- FeGe2 (space group Fmmm), -2% biaxial strain in the (001) plane: GGA-PBEsol a-axis length 4.940 Å, lattice parameter b 8.068 Å, lattice parameter c 8.082 Å, density ρ 8.293 g/cm³, average nearest-neighbor distance 2.480 Å, smallest first-neighbour distance of germanium 2.484 Å; vs expt.: unstrained FeGe2 (tetragonal, I4/mcm): density 7.7 g/cm³
- GeN8Si5 (space group Cc), uniaxial strain ∥ [100]: -2.4%: r²SCAN a-axis length 7.618 Å, lattice parameter b 13.65 Å, lattice parameter c 5.704 Å, density ρ 3.640 g/cm³, average nearest-neighbor distance 1.729 Å, smallest first-neighbour distance of nitrogen 1.716 Å
- Li-Ag-In compound Li2Ag3In3 (space group Cm), (001) in-plane biaxial strain of +1.5%: GGA-PBE a-axis length 8.973 Å, lattice parameter b 4.560 Å, lattice parameter c 8.900 Å, density ρ 7.208 g/cm³, average nearest-neighbor distance 2.874 Å, smallest first-neighbour distance of indium 2.820 Å
- 4H-Ge, (0001) in-plane biaxial strain of +4.5%: GGA-PBEsol a-axis length 4.182 Å, lattice parameter c 12.94 Å, density ρ 4.925 g/cm³, average nearest-neighbor distance 2.477 Å, smallest first-neighbour distance of germanium 2.461 Å, maximum first-shell bond length around germanium 2.530 Å; vs expt.: unstrained Ge (4-layer polytype, P63/mmc): a = 3.99, c = 13.107 Å (powder X-ray diffraction refinement); unstrained Ge (Fd-3m): density 5.323 g/cm³ (at STP)
- gallium aluminum oxide GaAl3O6 (space group Cm), uniaxial strain ∥ [001]: +0.8%: GGA-PBEsol a-axis length 11.90 Å, lattice parameter b 2.961 Å, lattice parameter c 5.727 Å, density ρ 4.184 g/cm³, average nearest-neighbor distance 1.804 Å, smallest first-neighbour distance of aluminum 1.767 Å
- wurtzite InN (space group P6_3mc): GGA-PBEsol a-axis length 3.532 Å, lattice parameter c 5.707 Å, density ρ 6.940 g/cm³, average nearest-neighbor distance 2.153 Å, smallest first-neighbour distance of indium 2.153 Å, maximum first-shell bond length around indium 2.162 Å; vs expt.: a = 3.54, c = 5.71 Å (wurtzite), density 6.88 g/cm³ (wurtzite, 300 K)
- 2H-WSe2 (space group P63/mmc), +4.5% biaxial strain in the (0001) plane: PBE+D3(BJ) a-axis length 3.428 Å, lattice parameter c 12.58 Å, density ρ 8.864 g/cm³, average nearest-neighbor distance 2.566 Å, smallest first-neighbour distance of selenium 2.566 Å, maximum first-shell bond length around selenium 2.566 Å; vs expt.: unstrained WSe2 (2H, P63/mmc): a = 3.282, c = 12.937 Å; unstrained WSe2 (hexagonal, P63/mmc): density 9.2 g/cm³ (298 K)
- Ge2SbScTe2 (space group P4mm), (001) in-plane biaxial strain of +1%: GGA-PBEsol a-axis length 3.953 Å, lattice parameter c 8.988 Å, density ρ 6.705 g/cm³, average nearest-neighbor distance 2.908 Å, smallest first-neighbour distance of germanium 2.795 Å, maximum first-shell bond length around germanium 2.946 Å
- Mo3Se2Te6W (space group P3m1), uniaxial strain ∥ [0001]: +0.75%: rVV10 a-axis length 3.533 Å, lattice parameter c 28.18 Å, density ρ 7.607 g/cm³, average nearest-neighbor distance 2.706 Å, smallest first-neighbour distance of tungsten 2.606 Å, maximum first-shell bond length around tungsten 2.765 Å
- AlB2N3 (space group Cm), uniaxial strain ∥ [001]: -1%: GGA-PBE a-axis length 5.828 Å, lattice parameter b 2.640 Å, lattice parameter c 6.985 Å, density ρ 2.856 g/cm³, average nearest-neighbor distance 1.541 Å, smallest first-neighbour distance of boron 1.478 Å
- hafnium zirconium selenide Hf2ZrSe6 (space group P-3m1), (0001) in-plane biaxial strain of -3%: PBE+D3(BJ) a-axis length 3.613 Å, lattice parameter c 18.39 Å, density ρ 7.365 g/cm³, average nearest-neighbor distance 2.654 Å, smallest first-neighbour distance of selenium 2.649 Å, maximum first-shell bond length around selenium 2.662 Å
- GeO4Sn (space group Cmmm): GGA-PBEsol a-axis length 6.450 Å, lattice parameter b 6.562 Å, lattice parameter c 3.060 Å, density ρ 6.547 g/cm³, average nearest-neighbor distance 1.929 Å
- tantalum niobium nitride TaNb5N6 (space group C2/m), (001) in-plane biaxial strain of +1%: GGA-PBEsol a-axis length 16.22 Å, lattice parameter b 3.106 Å, lattice parameter c 5.352 Å, density ρ 9.476 g/cm³, average nearest-neighbor distance 2.166 Å, smallest first-neighbour distance of nitrogen 2.098 Å
- CuGaSSe (space group Cc), pressure: 2 GPa: GGA-PBEsol a-axis length 7.615 Å, lattice parameter b 7.616 Å, lattice parameter c 6.536 Å, density ρ 5.239 g/cm³, average nearest-neighbor distance 2.284 Å, smallest first-neighbour distance of sulfur 2.233 Å
- In4Ga2P3As3 (space group Cm): GGA-PBEsol a-axis length 18.07 Å, lattice parameter b 4.111 Å, lattice parameter c 8.258 Å, density ρ 5.096 g/cm³, average nearest-neighbor distance 2.490 Å, lattice angle β of the conventional cell 103.2 deg
- potassium copper selenide KCu4Se3 (space group P4/mmm): r²SCAN a-axis length 3.969 Å, lattice parameter c 9.860 Å, density ρ 5.667 g/cm³, average nearest-neighbor distance 2.557 Å, smallest first-neighbour distance of copper 2.415 Å, maximum first-shell bond length around copper 2.807 Å; vs expt.: a = 4.019, c = 9.72 Å